Computed values

Crystal; Space group; Case; observed; Method; Remark; Incompressibility [GPa]
RbLiTeI6; P312, #149; -; -; HISS; -; 9
SnSi3; P-6m2, #187; -; -; DFT (PBEsol); -; 74
Mg2GeS4; Fd-3m, #227; -; -; SevenNet-0+D3(BJ) (machine-learned potential); -; 78
ZnCd3S2Te2; Fmm2, #42; -; -; PET-OMAD-S (machine-learned potential); -; 51
HfRu3B; Pm-3m; -; -; DFT (PBEsol); -; 263
Mg4Zn2S3Se3; P3m1; -; -; r2SCAN meta-GGA; -; 59
MgZn3Se4; Pm, #6; -; -; PBEsol+D3(BJ); -; 65
BaCe2Se3; P-3m1, #164; -; -; DFT (PBEsol); -; 59
SrZn2AlSi; I4mm, #107; -; -; PET-OMat-S (machine-learned potential); -; 54
SrHOI; P63mc, #186; -; -; MACE-MPA-0 (machine-learned potential); -; 33
ZrVNi2Ge4; P4mm, #99; -; -; MACE-MPA-0 (machine-learned potential); -; 121
Gd3ScN; Pm-3m, #221; -; -; MACE-MPA-0 (machine-learned potential); -; 69
SrCaPt2Ga; Imm2, #44; -; -; HSE06 hybrid DFT; -; 73
NbZrMo4; F-43m, #216; -; -; DFT (PBEsol); -; 220
MgSnSbBi; R3m, #160; -; -; PET-OMat-S (machine-learned potential); -; 30
Ga5Al3P8; R3m; -; -; DFT (PBEsol); -; 86
ZnAu2Al; P63/mmc, #194; -; -; DFT (PBEsol); -; 129
MoPt2Zn; P4/mmm, #123; -; -; HSE06 hybrid DFT; -; 231
Mn2CdSi; P4/mmm, #123; -; -; PET-OMat-S (machine-learned potential); -; 115
HRhSe2; Pmn21, #31; -; -; rVV10; -; 37
Pb4Si3C; P3m1, #156; -; -; DFT (PBEsol); -; 52
ScCuCoGa; F-43m, #216; -; -; SevenNet-0 (machine-learned potential); -; 120
Cs2SeF4Cl2; I4/m, #87; -; -; DFT (PBEsol); doubtful: the result may have an error that comes from the set-up or the analysis; 3
Al2Ga4PAs5; Pmm2, #25; -; -; DFT (PBEsol); -; 73
Ca4Si2SeS7; Pm; -; -; DFT (PBEsol); -; 40
Ir2Co4AlGa5; I4/mmm, #139; -; -; DFT (PBEsol); -; 213
Ru2AuAl3; Cmmm, #65; -; -; SevenNet-l3i5 (machine-learned potential); -; 172
BaSrSnTe3; C2/m, #12; -; -; r2SCAN meta-GGA; -; 29
LaAgCdAs2; P3m1, #156; -; -; PET-OMat-S (machine-learned potential); -; 62
RbLuSe2; R-3m; -; -; PET-OMAD-S (machine-learned potential); -; 37
Ir6Cd3AlGa2; Cmmm; -; -; PET-OMat-S (machine-learned potential); -; 182
LaVO4; I41/a, #88; initialized in the C2/c phase; LaVO4 (P21/c): bulk modulus 99 GPa (equation of state); PET-OMAD-S (machine-learned potential); -; 122